Simulation summary

Crystal & Symmetry & Case & Method & Remark & Theoretical band gap [eV] & observed \\
\hline
gallium aluminum nitride (GaAlN$_{2}$) & P3m1 & -2.4% isotropic strain within the (0001) plane & revPBE & - & 2.58 & - \\
gallium aluminum nitride (GaAl$_{4}$N$_{5}$) & Imm2 & - & HSE06@PBE & - & 4.44 & - \\
monoclinic ZrO2 & P21/c & -1.5% biaxial strain in the (001) plane & r2SCAN & - & 4.22 & unstrained ZrO2 (P21/c): band gap = 5.5 eV \\
HfSiO$_{4}$ & Cmmm & uniaxial strain ∥ [001]: -0.75% & PBE & - & 1.81 & unstrained HfSiO4 (amorphous): band gap = 6.0 eV \\
magnesium tungsten boride (Mg$_{2}$WB$_{6}$) & P6/mmm & - & PBEsol & - & 0.00 & - \\
sarcopside-type Ni3P2O8 & P21/c & - & PBEsol & - & 0.84 & band gap = 4.74 eV (powder, diffuse reflectance) \\
strontium zirconium titanium oxide (Sr$_{2}$ZrTiO$_{6}$) & I4/m & uniaxial strain ∥ [001]: +1% & WC & - & 2.64 & - \\
intermetallic Ag$_{2}$CuSn & P2$_{1}$/m & +3% isotropic strain within the (001) plane & r2SCAN & - & 0.00 & - \\
Ge$_{2}$SiC & Pmm2 & pressurized to 2.5 GPa & PBE & - & 0.00 & - \\
rhenium molybdenum oxide (ReMoO$_{6}$) & - & atomically thin sheet & LDA & - & 0.00 & - \\
hafnium zirconium titanium oxide (HfZr$_{2}$TiO$_{8}$) & P$\bar{4}$m2 & - & GW (G₀W₀@PBEsol) & - & 3.92 & - \\
alpha-WP$_{2}$ & - & pressurized to 1.5 GPa & PBE & - & 0.00 & WP2 (Cmc21) at ambient pressure: band gap = 0 eV (a metal, no gap) \\
hafnium zirconium titanium oxide (HfZrTiO$_{6}$) & P3m1 & - & HSE06 & - & 3.34 & - \\
SiO2 & P6222 & +1% uniaxial strain along [0001] & PBE0@PBE & - & 8.11 & unstrained SiO2 (phase not stated): band gap = 9.0 eV (300 K) \\
AlGa5P6 & Cm & -1% biaxial strain in the (100) plane & HSE06@PBE & - & 2.26 & - \\
Sb$_{2}$S$_{3}$ & R$\bar{3}$m & - & LDA (VWN) & doubtful: the gap is so narrow that the bands may be crossed or inverted & 0.12 & Sb2S3 (antimonite, Pnma): band gap = 1.7 eV \\